Calculated properties

Compound & Symmetry & System & Functional & Remark & Result & lab value \\
\hline
SnHg2ZnTe4 & R3m & - & rev-vdW-DF2 & - & calculated E_gap 0.17 eV & - \\
W2VTa & P2/m & with the lattice vectors of TaNbW2 & DFT-r2SCAN & - & average nearest-neighbor distance 2.766 Å; ⟨d_NN⟩ (V site, 8-fold coordination) 2.782 Å & - \\
Ca2K2IBr5 & Amm2 & - & PET-OMat-S+D3(BJ) (machine-learned potential) & - & G_VRH 7.40 GPa; Hill Young's modulus E_H 19.77 GPa; largest normal-mode wavenumber at the simulation cell's Brillouin-zone center 215.6 cm-1; enthalpy of mixing ΔH_mix from the Cmcm end members KCaBr3 and KCaI3 7.828 meV per atom; ν_H 0.335; aggregate compressional wave velocity V_P 2.938 km s⁻¹ & - \\
AlNb2ZrC2 & P63/mmc & - & PET-OMAD-S (machine-learned potential) & - & C44 135.2 GPa; ν_H 0.228; aggregate compressional wave velocity V_P 7.001 km s⁻¹; speed of sound (shear waves, polycrystal) 4.159 km s⁻¹; θ_D from the mean sound velocity 570.6 K & - \\
Cd6SeS3Te2 & C2 & under +2.4% shear between [100] and [010] & revTPSS & - & calculated E_gap 0.68 eV & - \\
VPd2Ag & P4/mmm & - & DFT-PBEsol & - & lowest zone-center optical phonon frequency (negative if imaginary) 99.50 cm-1 & - \\
Ga4InCuS8 & P-42m & - & DFT (LDA) & doubtful: it includes the strain energy of another functional's geometry & E_form -0.70 eV/atom & - \\
monoclinic gallium oxide & - & uniaxial [100] strain of -0.8% & DFT-r2SCAN & - & mean atomic volume 10.6 Å^3/atom & unstrained Ga2O3 (C2/m): volume 10.44 Å³/atom (273 K, diffraction) \\
LuHBr & R-3m & - & r2SCAN+D3(BJ) & - & D_calc 7.619 g/cc; average nearest-neighbor distance 2.343 Å; cell parameter a 3.687 Å; c-axis lattice parameter 28.43 Å; ⟨d_NN⟩ (Br site, 6-fold coordination) 2.972 Å & - \\
zincblende SiGe & - & under +2.4% shear between [001] and [110] & DFT-PBEsol & without LO-TO splitting & top zone-centre optical mode 410 cm-1 & Si0.5Ge0.5 (diamond-type random alloy, Fd-3m): highest zone-centre phonon 490 cm⁻¹ (film, 300 K, Raman scattering) \\
HfZrAg2 & P4mm & - & DFT-HSE06 & - & mean atomic volume 19.9 Å^3/atom & - \\
AlIn4P5 & I-4m2 & - & evGW@r2SCAN & - & calculated E_gap 1.84 eV & Al0.2In0.8P (P63mc): band gap 1.8 eV (nanostructure, 300 K, broad cathodoluminescence peak assigned to the shell) \\